Simulation summary

Within AM05, alpha-Sn is found to have a volume of 35 Å³ per atom. In the lab, Sn (Fd-3m) shows a volume of 34.19 Å³/atom (diffraction).
β-GeBr4 (pressurized to 3 GPa) was studied in DFT-LDA (remark: doubtful), where its mean electron mass equals 0.80 electron masses.
defect chalcopyrite ZnIn2Te4 (pressurized to 3 GPa) was studied in r2SCAN meta-GGA, where its volume equals 32 Å³ per atom.
Within GGA-PBEsol, CrB-type CaSi in Cmcm is found to have a lattice constant a of 4.479 Å, a lattice constant b of 10.66 Å, a lattice constant c of 3.865 Å, a density of 2.453 g/cm³ and a mean distance to the nearest neighbour of 2.741 Å. Experiment gives it a = 4.59, b = 10.795, c = 3.91 Å (diffraction, on the paper's own axes) and a density of 2.39 g/cm³.
Ag3Cu3Sn2 in Pmm2 (pressurized to 10 GPa) was studied in PW91, where its density of states within about 0.2 eV of the Fermi level equals 0.256 states/eV per atom.
Within GFN1-xTB (tight binding), ordered Ga0.6In0.4P in R3m is found to have a volume of 24 Å³ per atom.
B2 NiAl in Pm-3m (+1.6% biaxial strain in the (111) plane, other dimensions held) was studied in DFT-LDA, where its density of states within about 0.2 eV of the Fermi level equals 0.406 states/eV per atom, its mean Fermi velocity equals 7.491 10⁵ m/s, its energy relative to the unstrained cell equals 7.730 meV/atom and its mean in-plane stress, positive in tension equals 6.793 GPa.
Within r2SCAN meta-GGA, Heusler FeCo2Ge in Fm-3m is found to have a mean Fermi velocity of 9.886 10⁵ m/s and a largest spin moment on one atom of 3.094 μB.
Within GGA-PBEsol, In2CS in P3m1 is found to have a lowest optical phonon at the zone centre (negative if imaginary) of 64.03 cm⁻¹.
AlTaO4 in Cmc21 (at 5 GPa) was studied in GGA-PBE (remark: doubtful), where its mean electron mass equals 2.18 electron masses.
A 2D sheet of VSTe was studied in RPBE (remark: doubtful), where its density of states within about 0.2 eV of the Fermi level equals 0.698 states/eV per atom and its spin polarisation near the Fermi level equals 79.29 %.
Within GGA-PBEsol, WZrSe3Te in P3m1 (remark: doubtful: it includes the strain energy of another functional's geometry) is found to have an energy of formation of -0.7 eV per atom.